DFT results

Q: What does revTPSS give for a free-standing 2D crystal of Ga4Se3Te3 (remark: doubtful)?
A: The VBM depth below vacuum is 4.94 eV.

Q: What does SevenNet-0 (machine-learned potential) give for Y2ScAlO6 (space group #187)?
A: The lowest zone-centre optic mode frequency (negative when imaginary) is 97.14 cm⁻¹.

Task: estimate the PBE result for B2 GaCo (space group Pm-3m).
Answer: ρ 8.928 g/cc, mean nearest-neighbour (NN) spacing 2.496 Å, lattice parameter along the a axis 2.882 Å and mean bond length between the Ga site and its 8 nearest neighbours 2.496 Å
In experiments on it, a = 2.88 Å (CsCl type).

Task: estimate the PBEsol result for MoSiC2 (space group P3m1).
Answer: mean magnitude of the group velocity on the Fermi surface 3.669 10⁵ m/s

Q: What does PBEsol give for Ga3Ni3P4Cl4 (space group #44) (remark: doubtful: it includes the strain energy of another functional's geometry)?
A: The formation energy is -0.41 eV/atom.

Q: What does PBEsol give for InAlPAs (space group #156) (-0.5% biaxial strain in the (0001) plane)?
A: The average volume per atom is 23.9 Å^3/atom.

Task: estimate the r2SCAN result for TiSiO4 (space group #164) (on the lattice of GeSiO4).
Answer: mean nearest-neighbour (NN) spacing 1.645 Å and mean bond length between the Ti site and its 4 nearest neighbours 1.731 Å

Q: What does EAM (force field) give for TaW (space group #65)?
A: The polycrystalline shear modulus in the Voigt-Reuss-Hill approximation is 104.6 GPa, the aggregate Young's modulus Y (VRH) is 275.0 GPa, the structural energy difference relative to the Imma form is -4.41 meV atom⁻¹, the isotropic Poisson ratio (VRH) is 0.315, the vL (polycrystal) is 4.628 km/s and the S-wave velocity of the polycrystalline material is 2.406 km/s.

Task: estimate the PBEsol result for La2TiCoO6 (space group #225) (at 16 GPa).
Answer: density of states within about 0.2 eV of the Fermi energy 0.230 states/eV per atom, degree of spin polarisation around EF 86.62 % and maximum atom-resolved spin moment 0.822 μB
As measured, La2TiCoO6 (P21/c) at ambient pressure has an ordered moment of 2.88 μB (for Co, 1.5 K, neutron powder diffraction).

Q: What does r2SCAN give for CaSn3Se2S2 (space group #123) (-2% biaxial strain in the (001) plane)?
A: The ΔE vs. the undeformed cell is 9.993 meV atom⁻¹ and the half-trace of the in-plane stress tensor (compression negative) is -3.294 GPa.

Q: What does r2SCAN give for KNaCrF5 (space group #63)?
A: The magnetization M is 0.38 Bohr magnetons per atom.

Task: estimate the LDA result for Pb7GeO8 (space group #8).
Answer: average volume per atom 17.2 Å^3/atom